DFT (PBE) gives zinc-blende cadmium selenide a V/N of 29.6 Å³ per atom. Experiment gives CdSe (P63mc) a volume of 28.05 Å³/atom (diffraction).

DFT (PBEsol) gives Si4Ge3C [P-43m, #215] a V/N of 17.9 Å³ per atom.

PBE+D3(BJ) gives Mo4Se5Te3 [Pm, #6] (ε_biax = -1.5% in the (001) plane) an E_strain of 5.892 meV/atom and an average in-plane normal stress (+ tensile, − compressive) of -2.997 GPa.

DFT-LDA gives GaSbP2 [P-4m2, #115] an electronic density of states near the Fermi level (within about 0.2 eV) of 0.504 states/eV per atom and an average vF of 5.571 10⁵ m/s.

DFT (PBEsol) predicts that Pb2MnS3 [C2/m, #12] (ε_biax = +1.6% in the (100) plane) has a lattice parameter a of 6.709 angstrom, a unit cell dimension b of 3.989 angstrom, a c-axis length of 10.09 angstrom, a ρ_calc of 6.957 g/cm³, an average nearest-neighbor distance ⟨dNN⟩ of 2.745 angstrom and a minimum first-shell distance around S of 2.578 angstrom.

DFT (PBEsol) predicts that an isolated sheet of BiSbS3 has a computed E_gap of 1.14 eV.

PET-OMat-S (machine-learned potential) gives Pb2STe [P3m1, #156] a wavenumber of the lowest-lying optical phonon at the Brillouin zone centre (negative if imaginary) of 32.15 cm-1.

DFT (PBE) predicts that Fe2Pt3Ni3 [C2/m] (-1% biaxial strain in the (001) plane) has a lattice parameter a of 17.23 angstrom, a unit cell dimension b of 2.669 angstrom, a c-axis length of 4.540 angstrom, a ρ_calc of 13.95 g/cm³, an average nearest-neighbor distance ⟨dNN⟩ of 2.565 angstrom and a minimum first-shell distance around Pt of 2.584 angstrom.

PET-OMat-S (machine-learned potential) predicts that NaAlSi [P4/nmm, #129] (ε_biax = +1% in the (110) plane) (remark: without LO-TO splitting) has a highest optical phonon frequency at Γ of 372 cm-1.

SevenNet-l3i5+D3(BJ) (machine-learned potential) predicts that YAlN2 [P-6m2, #187] has a bulk modulus B of 151 GPa.

r²SCAN0 predicts that NiPS3 [C2/m] has a net magnetization of 0.00 μ_B/atom.

GW (G0W0@PBE) gives NaCl-type barium selenide a computed E_gap of 3.14 eV. Experiment gives BaSe (Fm-3m) a band gap of 3.7 eV.